Benchmark for Cs4Fe3F10 (Cmce)

### Néel temperature
| source | value | notes |
|---|---|---|
| r2SCAN+U | 13 K | calculated |
| measured | 22 K | approximate |

### Volume
| source | value | notes |
|---|---|---|
| r2SCAN+U | 18.95 Å³/atom | calculated |
| measured | 19.10 Å³/atom | diffraction |